Computed values

GLLB-SC gives ScInGa2O6 in R3 (R3 order with 38% unlike pairs) a calculated band-gap energy of 5.14 eV. LDA gives As1 Ga2 In2 N3 in Pmm2 (+0.5% isotropic strain within the (100) plane) a calculated band-gap energy of 0.00 eV. rSCAN gives GeC in P63/mmc (at 0.5 GPa) a calculated band-gap energy of 0.63 eV. vdW-DF predicts that RbCdF3 (rubidium cadmium fluoride) in Pm-3m (at the lattice parameters of RbZnF3) has a calculated band-gap energy of 3.65 eV. HSE03 gives Hg1 O4 S1 in F-43m a calculated band-gap energy of 3.35 eV. Experiment gives Hg1 O4 S1 (Pmn21) a band gap of 4.13 eV (298 K, UV-Vis-NIR transmittance). HSE06 gives a nanosheet of ZnGa2Se4 (zinc gallium selenide) a calculated band-gap energy of 1.46 eV. PBE+rVV10L predicts that HfTaC2 (hafnium tantalum carbide) in P2/m (at the lattice parameters of TiTaC2) has a calculated band-gap energy of 0.00 eV. SCAN gives Hf3 O8 Si1 in P2/m a calculated band-gap energy of 3.50 eV. HSEsol predicts that KYSn2O6 (potassium yttrium tin oxide) in Amm2 has a calculated band-gap energy of 3.06 eV. PBE+D3(BJ) predicts that a sheet of BiSbSe3 has a calculated band-gap energy of 0.67 eV. SCAN predicts that Al2ScInN4 (aluminum scandium indium nitride) in P2/m (uniaxial strain ∥ [001]: +2.4%, transverse dimensions constant) has a calculated band-gap energy of 2.23 eV. HSE06@PBE predicts that Ge2Si3 in C2/m has a calculated band-gap energy of 1.05 eV. r2SCAN predicts that CaCu5-type LaNi5 (under 8 GPa) has a calculated band-gap energy of 0.00 eV. Experimentally, LaNi5 (Haucke compound, P6/mmm) at ambient pressure has a band gap of 0 eV (a metal, no gap). PBEsol gives 6H-SiC in P63mc (P63mc configuration 2 prior to optimization) a calculated band-gap energy of 1.91 eV. In the lab, SiC (P63mc) shows a band gap of 3.0 eV (6H, 300 K). r2SCAN gives ScGaMgO4 (scandium gallium magnesium oxide) in R3m a calculated band-gap energy of 3.87 eV. revPBE+D3(BJ) gives C5 Ge2 Si5 in Cm a calculated band-gap energy of 0.00 eV.